formula, space group, case, functional, remark, theoretical VBM–CBM gap [eV], measured
SnAuAg, "F-43m, No. 216", "(110) facet, 6.8 Å slab", DFT-r2SCAN, -, 0.00, -
ZrIn2I6, "R-3, No. 148", "2D slab, layer count 4", HISS, -, 2.19, -
Nb5Ta4Hf, "P4/mmm, No. 123", "(110) facet, 9.3 Å slab", DFT-HSE06, -, 0.00, -
Ga2TeSe4, "C2/m, No. 12", -, HSE06+D3(BJ), -, 1.67, -
KAlS2, C2/c, "(001) surface, 10.1 Å film", DFT-HSE06, -, 4.23, -
InGeGaTe3, "P3m1, No. 156", -, DFT-PBEsol, -, 0.00, -
GaZn2CuY4, "R-3m, No. 166", "(11-20) facet, 12.4 Å slab", DFT-HSE06, -, 0.00, -
HgCdPdK2Cl8, "Cm, No. 8", -, evGW0@r2SCAN, -, 4.65, -
In2Rh3Mg, "P-3m1, No. 164", -, r2SCAN+D3(BJ)-ATM, -, 0.00, -
SiAsS, "P-1, No. 2", "2D slab, layer count 4", HSE06+D3, doubtful: the cell may not be fully relaxed, 2.02, -
ScZrP2, P4/mmm, "(110) surface, 10.5 Å film", HSE12s, -, 0.00, -
Ga2PAs, -, "(010) surface slab, ~14 Å slab cut parallel to {11-20} of the hexagonal parent structure, with Sb occupying the outermost As sites", DFT-HSE06, -, 1.15, -
CoRu2Mo, "P-6m2, No. 187", -, PBEsol+DMFT, -, 0.00, -
RhMnSrGe2, -, "(100) surface slab, ≈8 Å thick, Mn → Cu substitution at the outermost Mn sites", HISS, -, 0.00, -
RuTaTi4, "C2/m, No. 12", -, DFT-HSE06, -, 0.00, -
LaBS3, P21/m, "(100) surface, 15.1 Å film", DFT-r2SCAN, -, 1.88, bulk LaBS3 (Pna21): band gap = 3.18 eV
MgGeO3, "Cm, No. 8", -, DFT (LDA), -, 0.32, "MgGeO3 (Pbca): optical gap = 5.68 eV (polycrystal, 295 K, diffuse reflectance)"
MgCd2Zn2Se5, R3m, "(11-20) surface, 8.3 Å film", BLYP, -, 1.90, -
MnPd2Sn, Fm-3m, -, DFT-HSE06, -, 0.00, -
ZnPt5Ta4, "P4/mmm, No. 123", -, HISS, -, 0.00, -
PtLa2Se, "R-3m, No. 166", -, DFT-r2SCAN, -, 0.00, -
Hf3Si2, P4/mbm, "(101) surface, 6.4 Å film", GAM, -, 0.00, -
LuCd, -, "(110) film, about 13 Å thick", DFT-HSE06, -, 0.00, -
Nb2Ru3In, P4/mmm, "(110) surface, 4.5 Å film", BEEF-vdW, -, 0.00, -
Al2GaP3, "Cmc2_1, No. 36", -, DFT-HSE06, -, 2.47, -
AlIn2, "Fddd, No. 70", "(010) facet, 7.2 Å slab", DFT-r2SCAN, -, 0.00, -
Pd2Au3Sn2, C2/m, "(110) surface, 9.8 Å film", DFT-HSE06, -, 0.00, -
TiLa2N2TeS, "I4mm, No. 107", -, DFT-HSE06, -, 1.04, -
Cs2Po5, C2/m, -, DFT-r2SCAN, -, 0.00, -
AgPd5Ca6, "Cmmm, No. 65", -, DFT-r2SCAN, -, 0.00, -
Al2Te5, "Cmc2_1, No. 36", -, evGW0@r2SCAN, -, 1.78, -
Bi2Sb4S4Te5, "Cm, No. 8", -, rVV10, doubtful: the gap is so narrow that the bands may be crossed or inverted, 0.04, -